Simulation summary

formula	space group	system	method	remark	result	measured
PSO	I4/mmm	-	r2SCAN	-	formation energy -0.10 eV atom⁻¹	-
PtPdB	P2/m	-	OFR2	-	electronic density of states near the Fermi level (within about 0.2 eV) 0.262 states/eV per atom	-
CoIrHfSc	F-43m	-	LDA	without LO-TO splitting	highest Γ-point phonon frequency 258 1/cm	-
PtRu	P4/mmm	-	PET-OMAD-S (machine-learned potential)	-	volume 14.1 Å3/atom	-
Ti2Ag	Cmcm	-	v2-sregTM	-	electronic density of states near the Fermi level (within about 0.4 eV) 1.237 states/eV per atom; spin polarization P close to the Fermi level 2.78 %; largest atomic spin magnetic moment 0.462 Bohr magnetons	-
Au2Pb5	R-3m	-	optB88-vdW	-	electronic density of states near the Fermi level (within about 0.2 eV) 0.542 states/eV per atom	-
PbPdBr6	R-3m	-	HSE06	doubtful: it includes the strain energy of another functional's geometry	formation energy -0.57 eV atom⁻¹	-
Ca2Ag2MnNi7	Pm	-	HSE06	doubtful	volume 15.6 Å3/atom	-
CoMnP2	P4/mmm	at 6 gigapascals	MACE-MPA-0 (machine-learned potential)	-	Hill-averaged shear modulus G_H 99.93 GPa; Young's modulus E in the Hill approximation 277.8 GPa; VRH Poisson's ratio 0.390; polycrystalline longitudinal sound velocity 8.617 km s⁻¹; polycrystalline transverse sound velocity 3.659 km s⁻¹; Θ_D (elastic) 575.9 K	-
Ba2Au4CuGe3	P-4m2	-	WC	-	calculated band gap 0.00 eV	-
Co2TiZr2Si3	Cmc21	(001)-plane biaxial strain: +2%, cell clamped out of plane	HSE06	-	calculated band gap 0.00 eV	-
powellite (MoCaO4)	-	-2% equibiaxial strain in (001)	PBEsol	-	a 5.106 Å; c-axis lattice parameter 11.49 Å; density 4.434 g/cm^3; average nearest-neighbor distance 1.879 Å; minimum first-shell coordination distance d_min of O 1.776 Å; longest O bond length in the first coordination shell 1.776 Å	unstrained MoCaO4 (scheelite, I41/a): a = 5.226, c = 11.43 Å (298 K, X-ray diffraction); unstrained MoCaO4 (tetragonal 4/m, I41/a): density 4255 kg/m³ (single crystal)
As3SeS2Cl3	P1	P1 ordered phase, 33% dissimilar pairs	rVV10	-	formation energy -0.43 eV atom⁻¹	-
La4PtO8	Cmmm	at 6 GPa	r2SCAN+D3(BJ)-ATM	-	electron effective mass m* 0.57 mₑ	-
TaSe2	R-3m	+1.6% biaxial strain in the (0001) plane	r2SCAN+D3(BJ)	-	strain perpendicular to the (0001) plane -0.643 %	-
SrAg2S2	I41/amd	-	HSE06	-	electron effective mass m* 0.28 mₑ	-
Ga3Co2	P-3m1	-	MS2	doubtful: it includes the strain energy of another functional's geometry	formation energy -0.27 eV atom⁻¹	-
CdMoHf2	P4/mmm	-	r2SCAN	-	formation energy -0.13 eV atom⁻¹	-
SnGa2MgN4	Pmm2	-	WC	-	electron effective mass m* 0.09 mₑ	-
WCl6	R-3	at 4.5 gigapascals	vdW-DF-C09	-	volume 20.4 Å3/atom	WCl6 (R-3) at ambient pressure: volume 25.50 Å³/atom (diffraction)
orthorhombic I	-	-	r2SCAN+D3(BJ)	doubtful	hole effective mass m_h* harmonically averaged over directions 1.470 mₑ	-
MnGaGe	P4/nmm	+3.6% biaxial strain in the (001) plane	PBEsol	-	a 4.019 Å; c-axis lattice parameter 5.624 Å; density 7.213 g/cm^3; average nearest-neighbor distance 2.492 Å; minimum first-shell coordination distance d_min of Ge 2.476 Å; longest Ge bond length in the first coordination shell 2.844 Å	unstrained MnGaGe (Cu2Sb type, P4/nmm): a = 3.963, c = 5.895 Å
NiNb2TiSi4	Pm	-	r2SCAN	-	electronic density of states near the Fermi level (within about 0.2 eV) 0.360 states/eV per atom	-
ZnMn6Ge	P-6m2	-	r2SCAN+rVV10	-	electronic density of states near the Fermi level (within about 0.2 eV) 0.897 states/eV per atom; spin polarization P close to the Fermi level -51.66 %; largest atomic spin magnetic moment 3.710 Bohr magnetons	-
NiPt3S8	R-3m	+0.8% equibiaxial strain in (10-10)	LDA	-	calculated min. direct gap 0.380 eV	-
1T-TiSe2	P-3m1	-	r2SCAN+D3(BJ)	-	volume 21.8 Å3/atom	volume 21.80 Å³/atom (diffraction)
SnCl3Br	Pmn21	at 1 gigapascals	r2SCAN	-	electron effective mass m* 0.77 mₑ	-
PbGe3Te4	R3m	at 3 GPa	PET-OMat-S (machine-learned potential)	-	volume 28.7 Å3/atom	-
CaRh5	P6/mmm	-	PBEsol+DMFT	-	largest local d moment surviving at long times in the paramagnet 0.207 Bohr magnetons; maximum equal-time d-shell moment 1.274 Bohr magnetons; effective mass enhancement 1.293	-
C6F8O4	P-1	at 3 GPa	vdW-DF3-opt1	-	calculated band gap 3.07 eV	-
Sc2GeO4	R-3m	at 6 gigapascals	r2SCAN	-	change in cell volume -8.311 %	-
AlHg2CuTe4	Pmn21	uniaxial [100] strain of -3%	mBJ	-	E_onset (α = 10 μm⁻¹) 1.898 eV; reflectivity R(λ = 589 nm) 36.62 %; RI at 589 nm 3.774; optical constant k at λ = 589 nm 1.013; RI at 193 nm 1.635; optical constant k at λ = 193 nm 2.107	-